Computed values

Crystal & Symmetry & System & lab value & Functional & Remark & Result \\
\hline
trigonal ZnPbPAs & P3m1, trigonal & - & - & DFT-PBEsol & - & lattice parameter along the a axis 4.089 angstrom; c lattice constant 6.828 angstrom; calculated density 6.357 g/cm³; average nearest-neighbor distance 2.484 angstrom \\
Fe2RuNi2 & R-3m & - & - & MACE-MPA-0 (machine-learned potential) & - & Voigt–Reuss–Hill shear modulus 67.37 GPa; VRH-averaged elastic modulus E 178.5 GPa; second-order elastic constant C11 286.4 GPa; second-order elastic constant C12 121.4 GPa; second-order elastic constant C13 103.0 GPa; second-order elastic constant C33 299.6 GPa \\
B8 BaO & - & biaxial ε∥ = +1%, (0001) plane & unstrained BaO (NaCl type, Fm-3m): smallest direct gap = 3.98 eV (single crystal, 2 K, direct gap at X point) & DFT-PBE & - & calculated minimum direct energy gap 2.549 eV \\
tetragonal Sc4YN5 (scandium yttrium nitride) & I4/mmm, tetragonal & [001] axis strained uniaxially by +1% & - & DFT-PBEsol & - & cell volume per atom 11.9 Å³ per atom \\
rhombohedral Hf4CrCN4 & R3m, rhombohedral & using the Hf4TiCN4 cell parameters & - & DFT-PBEsol & - & magnetization M 0.23 μB per atom \\
cubic Zr3VO8 (zirconium vanadium oxide) & Pm-3m, cubic & - & - & DFT-PBEsol & - & magnetization M 0.08 μB per atom \\
cubic Zr3VN4 (zirconium vanadium nitride) & Pm-3m, cubic & biaxial ε∥ = +1%, (001) plane & - & SevenNet-l3i5 (machine-learned potential) & - & E(ε) − E(0) 3.892 meV per atom; mean in-plane normal stress in the tension-positive convention 5.198 GPa \\
orthorhombic intermetallic ReNi2Zn & Pmmm, orthorhombic & - & - & DFT-PBE & - & wavenumber of the lowest-lying optical phonon at the Brillouin zone centre (negative if imaginary) 93.18 cm^-1 \\
hexagonal Mg2In2O5 (magnesium indium oxide) & P6_3/mmc, hexagonal & biaxial ε∥ = +1%, (11-20) plane & - & DFT (r2SCAN) & - & cell volume per atom 13.1 Å³ per atom \\
cubic NbC (niobium carbide) & Fm-3m, cubic & using the HfC cell parameters & unstrained NbC (Fm-3m): Young's modulus = 580 GPa; unstrained NbC (cubic, Fm-3m): shear modulus = 200 GPa (293 K); unstrained NbC (rock salt, Fm-3m): C11 = 620 GPa (single crystal), C12 = 200 GPa (single crystal) & DFT-PBEsol & - & density of electronic states g(E) within roughly 0.2 eV on either side of the Fermi level 0.407 states/eV per atom; average band velocity magnitude at EF 7.493 10⁵ m/s; Voigt–Reuss–Hill shear modulus 161.2 GPa; VRH-averaged elastic modulus E 381.5 GPa; second-order elastic constant C11 438.1 GPa; second-order elastic constant C12 82.52 GPa \\
trigonal Cd3SeTe2 & P3m1, trigonal & using the Hg3SeTe2 cell parameters & - & DFT-PBEsol & - & calculated Eg 0.19 eV \\
orthorhombic intermetallic NdCoIn3 & Pnma, orthorhombic & - & - & DFT-PBE & - & lattice parameter along the a axis 9.010 angstrom; lattice parameter b 4.407 angstrom; c lattice constant 11.46 angstrom \\
hexagonal NbAsI & P-6m2, hexagonal & - & - & rev-vdW-DF2 & doubtful & density of electronic states g(E) within roughly 0.2 eV on either side of the Fermi level 0.479 states/eV per atom \\
tetragonal Hf2Ti2VN5 (hafnium titanium vanadium nitride) & I4/mmm, tetragonal & - & - & DFT-PBEsol & - & cell volume per atom 10.1 Å³ per atom \\
monoclinic intermetallic MnFe2CoNi8 & C2/m, monoclinic & uniaxial strain ∥ [100]: +2%, transverse dimensions constant & - & RPBE & - & density of electronic states g(E) within roughly 0.4 eV on either side of the Fermi level 0.831 states/eV per atom; spin polarization around the Fermi energy -45.79 %; max. atomic spin moment ms 3.204 Bohr magnetons \\
tetragonal Pb2ZrSnO6 (lead zirconium tin oxide) & P4mm, tetragonal & - & - & DFT-PBE & - & cell volume per atom 14.6 Å³ per atom \\
trigonal InAl5N5Sb & P3m1, trigonal & biaxial ε∥ = +1%, (0001) plane & - & DFT (r2SCAN) & doubtful & density of electronic states g(E) within roughly 0.4 eV on either side of the Fermi level 0.110 states/eV per atom \\
zincblende ZnO & - & - & ZnO (wurtzite, P63mc): bulk modulus = 139 GPa (low-temperature limit) & PBEsol+D3 & - & bulk elastic modulus 131 GPa \\
YI3 (yttrium iodide) & - & two-dimensional crystal, using the SbI3 cell parameters & - & hybrid DFT (HSE06) & - & calculated minimum direct energy gap 4.168 eV \\
orthorhombic Al3P2N & Cmc2_1, orthorhombic & - & - & DFT-PBEsol & - & me* 0.35 m0 \\
orthorhombic intermetallic Ni6AuCu2Sn3 & Immm, orthorhombic & biaxial ε∥ = +2%, (100) plane & - & DFT-PBEsol & - & maximum distance from Cu to its first-shell neighbors 2.852 angstrom; (100) out-of-plane strain -2.091 % \\
tetragonal MoSiC2 & P-4m2, tetragonal & - & - & DFT-PBE & - & cell volume per atom 11.9 Å³ per atom \\
hexagonal SbVSe4 & P-6m2, hexagonal & ε_biax = +2% in the (0001) plane, all other strains zero & - & DFT (LDA) & - & density of electronic states g(E) within roughly 0.2 eV on either side of the Fermi level 0.501 states/eV per atom; spin polarization around the Fermi energy -23.48 %; max. atomic spin moment ms 1.155 Bohr magnetons \\
W3MoS7Se & P3m1 & -1% biaxial strain in the (0001) plane & - & PBE+D3(BJ) & - & wavenumber of the lowest-lying optical phonon at the Brillouin zone centre (negative if imaginary) 20.19 cm^-1 \\
cubic perovskite LaAlO3 & - & ε_biax = +2% in the (001) plane, all other strains zero & - & DFT-PBE & without LO-TO splitting & highest phonon wavenumber at q = 0 (without LO–TO splitting) 637 cm^-1 \\
zinc-blende InP & F-43m & - & volume = 25.27 Å³/atom (diffraction) & DFT (LDA) & - & cell volume per atom 24.6 Å³ per atom \\
tetragonal ScAuZr2O6 (scandium gold zirconium oxide) & I-42m, tetragonal & - & - & optB88-vdW & doubtful: it includes the strain energy of another functional's geometry & formation energy per atom -2.95 eV atom⁻¹ \\
monoclinic CuInW2O8 (copper indium tungsten oxide) & P2, monoclinic & [001] axis strained uniaxially by +2% & - & DFT-PBEsol & doubtful & directionally averaged hole effective mass (harmonic mean) 2.648 m0; uniaxial stress (tension positive) 3.383 GPa \\
beta-LiPb & Pm-3m, cubic & - & - & DFT-PBE & - & density of electronic states g(E) within roughly 0.2 eV on either side of the Fermi level 0.354 states/eV per atom; average band velocity magnitude at EF 13.69 10⁵ m/s \\
monoclinic intermetallic AgNiCu2 & Cm, monoclinic & - & - & EAM (force field) & - & bulk elastic modulus 113 GPa \\
tetragonal Pb2HfNbO6 (lead hafnium niobium oxide) & P4/mmm, tetragonal & - & - & DFT-PBE & - & DOS at the Fermi level 0.421 states/eV per atom; Voigt–Reuss–Hill shear modulus 55.73 GPa; VRH-averaged elastic modulus E 150.7 GPa; second-order elastic constant C11 309.2 GPa; second-order elastic constant C12 98.62 GPa; second-order elastic constant C13 104.9 GPa \\
GaAlO3 & R3 & - & GaAlO3 (alloy, R-3c): band gap = 6.45 eV (film, XPS energy-loss onset) & HSE06@PBE & - & calculated minimum direct energy gap 5.393 eV \\